Calculated properties

When N₄Sc₃Ti [Pm-3m, #221] is calculated with GGA-PBEsol, the density ρ is 4.663 g/cm³, the average nearest-neighbour interatomic distance is 2.199 angstrom, the unit-cell edge length a is 4.397 angstrom, the mean bond length at the Ti site for 6-fold coordination is 2.199 angstrom and the mean bond length at the Sc site for 6-fold coordination is 2.199 angstrom.
We ran rVV10 on the Cl_S defect (site 3 of 4) in ordered MoSSe₀.₂₅Te₀.₇₅ [P3m1, #156] (dopant: Cl, 8.33%) (remark: doubtful) and found that its density of states within about 0.4 eV of the Fermi energy is 0.163 states/eV per atom.
When the (11-20) surface of Cd2HgS2Se [P3m1] (4.3 Å film) is calculated with WC, the IP is 5.8 eV.
We ran PET-OMat-S (machine-learned potential) on the neutral V_Sn defect in yuanjiangite (AuSn) (32-site supercell, μ_Sn at the Sn-rich limit) and found that its E_f is 1.0 eV.
When the Mn_Fe defect in iron oxychloride [P2/c, #13] (1 of 12 replaced) is calculated with rev-vdW-DF2 (remark: doubtful: the moment doesn't fit the electron count, so bands are partly filled on this k-mesh), the net spin magnetic moment per cell is 1.28 Bohr magnetons and the largest local spin magnetic moment μ_spin is 3.613 Bohr magnetons.
We ran GGA-PBE on HgI₄Li₂ [P-42m, #111] and found that its single-crystal elastic constant C33 is 14.71 GPa, its single-crystal elastic constant C44 is 7.61 GPa, its maximum phonon frequency at Γ (simulation cell) is 280.9 cm^-1, its Poisson's ratio from the Hill-averaged bulk and shear moduli is 0.297, its vL (polycrystal) is 1.921 km/s and its S-wave velocity of the polycrystalline material is 1.033 km/s.
When anatase titanium dioxide is calculated with LDA, the cell volume per atom is 11 Å^3/atom. In experiments on it, the volume is 11.36 Å³/atom (diffraction).
We ran GGA-PBE on the neutral V_P defect (next to 3 Al and 1 Ga) in AlGaInP₃ [P3m1, #156] (periodic cell with 36 atoms) and found that its mean radial displacement of the defect's first coordination shell (positive outward) is -0.160 angstrom and its largest displacement of a host atom is 0.440 angstrom.
When 10H-PbI2 [P3m1] is calculated with PBE0@PBE, the computed bandgap energy is 3.5 eV. Experiment gives PbI2 (P-3m1) a band gap of 2.32 eV (298 K, direct).
We ran GGA-PBEsol on AlCoCu [F-43m, #216] and found that its density of states within about 0.4 eV of the Fermi energy is 1.121 states/eV per atom and its spin polarization near the Fermi level is -44.66 %.
We ran MACE-MPA-0 (machine-learned potential) on the Sn_Pt defect in CdF₆Pt [R-3, #148] (1 of 4 replaced) and found that its substitutional energy is -5.7 eV.
We ran MEAM (force field) on Fe₃Mn [C2/m, #12] and found that its Hill-averaged shear modulus GH is 44.61 GPa, its Hill Young's modulus EH is 122.4 GPa, its Poisson's ratio from the Hill-averaged bulk and shear moduli is 0.371, its vL (polycrystal) is 5.310 km/s, its S-wave velocity of the polycrystalline material is 2.401 km/s and its elastic Debye temperature θD is 352.7 K.
We ran GGA-PBEsol on C₂NbTi [R-3m, #166] and found that its cell volume per atom is 10 Å^3/atom.
We ran LDA on the (11-20) surface of NiAs-type ZrTe [P63/mmc] (7.4 Å film) and found that its electron work function is 3.8 eV.
When C₃Hf₂Zr(10-10) [P-3m1, #164] (5.7 Å slab) is calculated with GGA-PBEsol, the density of states within about 0.2 eV of the Fermi energy is 0.667 states/eV per atom.
When the Cu_Ni defect (next to 4 Ni and 8 Ru) in CoNi₄Ru₃ [P2/m, #10] (1 of 16 replaced) is calculated with GGA-PBEsol, the density of states within about 0.4 eV of the Fermi energy is 1.387 states/eV per atom, the spin polarization near the Fermi level is -17.56 %, the net spin magnetic moment per cell is 11.61 Bohr magnetons and the largest local spin magnetic moment μ_spin is 1.762 Bohr magnetons.
We ran revPBE on a film, in (111) orientation, of CaCd₃ (thickness of about 13 Å, with substitution of the outermost Ca by Bi) (remark: doubtful) and found that its density of states within about 0.2 eV of the Fermi energy is 0.538 states/eV per atom.
When ordered Hf₀.₅Ti₀.₅SiGe [P2, #3] is calculated with GGA-PBE, the density of states within about 0.4 eV of the Fermi energy is 0.348 states/eV per atom.
When ordered Sn₀.₅Ge₀.₅Te [P4/mmm, #123] is calculated with LDA, the computed bandgap energy is 0.0 eV.
We ran MS2 on ordered Ge₀.₇₅Si₀.₂₅ [P3m1, #156] (remark: doubtful: it includes the strain energy of another functional's geometry) and found that its enthalpy of formation is 0.0 eV atom⁻¹.
When the In_Mo defect (site 2 of 3) in MoN₂Ta [P3, #143] (1 of 9 replaced) is calculated with r²SCAN, the unit-cell edge length a is 5.191 angstrom, the lattice constant c is 5.793 angstrom, the average distance from the impurity site to the 6 nearest atoms is 2.246 angstrom and the volume change per atom is 1.414 %.
We ran LDA on GeN₄Si₂(010) [P2₁/m, #11] (5.9 Å slab) and found that its IP is 6.4 eV.
When the Ta_W defect (site 3 of 4) in ordered WS₀.₇₅Te₁.₂₅ [Pm, #6] (dopant: Ta, 12.5%) is calculated with r²SCAN+D3(BJ), the density of states within about 0.4 eV of the Fermi energy is 0.293 states/eV per atom.
We ran GGA-PBEsol on ordered SrHf₀.₅Zr₀.₅N₂(010) [C2/m, #12] (6.7 Å slab) and found that its surface energy per unit area is 1.5 J/m^2.
When CdI2-type tin diselenide is calculated with HSEsol, the computed Eg (direct) is 1.488 eV. Experiment gives it a smallest direct gap of 1.62 eV (optical measurement).
We ran r²SCAN on a (111) film of Ir2P (about 10 Å thick) and found that its electron work function is 5.0 eV.
When the (10-11) surface of GeP3 [R-3m] (5.1 Å film) is calculated with GGA-PBEsol, the average nearest-neighbour interatomic distance is 2.268 angstrom, the slab thickness between the outermost nuclei is 2.824 angstrom and the shortest interatomic distance d_min is 2.206 angstrom.
When Ge₂O₆Sn [C2, #5] is calculated with TPSS (remark: doubtful), the mh* (harmonic average over directions) is 5.138 m0.
When fluorite-type platinum dialuminide(111) [Fm-3m, #225] (3.4 Å slab) is calculated with revPBE (remark: doubtful), the density of states within about 0.2 eV of the Fermi energy is 0.559 states/eV per atom.
We ran GGA-PBE on magnesium telluride [Cmc2₁, #36] (at a (10-10) biaxial strain of +1.5%) and found that its unit-cell edge length a is 4.676 angstrom, its b lattice parameter is 7.865 angstrom and its lattice constant c is 7.611 angstrom.
When Cu₂InO₁₆ScW₄ [C2, #5] is calculated with GGA-PBE (remark: doubtful: it includes the strain energy of another functional's geometry), the CuInW₂O₈–CuScW₂O₈ mixing energy (C2/c endmembers as reference) is 0.452 meV atom⁻¹.
When D022-Ga₃Ti(100) (5.6 Å slab) is calculated with GGA-PBEsol, the average nearest-neighbour interatomic distance is 2.675 angstrom, the slab thickness between the outermost nuclei is 3.895 angstrom and the shortest interatomic distance d_min is 2.634 angstrom.